## AlBSb2, 2D sheet
GGA-PBE results
E_vac − E_CBM: 4.2 eV

## monoclinic Al2Eu3P4 [C2/c, monoclinic]
PBE+U results
ΔHf: -1.0 eV atom⁻¹

## orthorhombic B3N4Sc [Imm2, orthorhombic], keeping the AlB3N4 lattice
PBE+D3(BJ) results
mean NN distance: 1.490 angstrom
⟨dNN⟩ (Sc site, 3-fold coordination): 1.756 angstrom

## orthorhombic O9Sr3TiZr2 [Cmmm, orthorhombic], [010], [100] shear strain component = +1.5%
AM05 results
calculated Eg (direct): 2.852 eV

## orthorhombic N2VW [Pmn2_1, orthorhombic], +4.5% (001) biaxial strain
rev-vdW-DF2 results
calculated bandgap: 0.0 eV

## tetragonal BaGe2O6Pb [P4/mmm, tetragonal]
GGA-PBE results
remark: doubtful
D(E) averaged from about 0.2 eV below to about 0.2 eV above EF: 0.025 states/eV per atom

## AlN [Fm-3m], at 3 GPa
r²SCAN results
mean atomic volume: 8 Å3/atom
lab value: AlN (P63mc) at ambient pressure: volume = 10.43 Å³/atom (diffraction)

## S3Se3TiZr2, 2D sheet
HSE results
remark: doubtful
ionization energy: 6.2 eV

## orthorhombic GeSi [Pmma, orthorhombic]
PET-OMAD-S (machine-learned potential) results
GH: 45.08 GPa
Hill-averaged Young's modulus: 113.0 GPa

## monoclinic Mg2N4SiSn [C2, monoclinic]
SevenNet-l3i5 (machine-learned potential) results
GH: 73.95 GPa
Hill-averaged Young's modulus: 188.8 GPa
VRH Poisson's ratio: 0.277
longitudinal acoustic velocity (polycrystalline average): 7.579 km s⁻¹
polycrystalline transverse sound velocity: 4.210 km s⁻¹
Debye temperature ΘD from the average sound velocity: 601.4 K

## rhombohedral SnTe2Zn [R-3m, rhombohedral]
PET-OMat-S (machine-learned potential) results
ΔHf: -0.2 eV atom⁻¹

## cubic GeO4Ti [F-43m, cubic], keeping the GeSiO4 lattice
PBE+U results
calculated bandgap: 5.4 eV

## orthorhombic O4SiSn [Cmmm, orthorhombic], +1.5% (010) biaxial strain
r²SCAN results
mean atomic volume: 10 Å3/atom

## antifluorite Br6K2Re [Fm-3m, cubic]
HSE06@PBE results
remark: not the ground state
calculated bandgap: 2.4 eV

## rhombohedral CoCuOSe [R3m, rhombohedral], keeping the PdCoOSe lattice
GGA-PBE results
mean NN distance: 2.038 angstrom
mean first-shell distance at the Cu site: 1.887 angstrom

## orthorhombic Cl2CoF2Fe [Cmmm, orthorhombic]
GGA-PBEsol results
calculated bandgap: 0.0 eV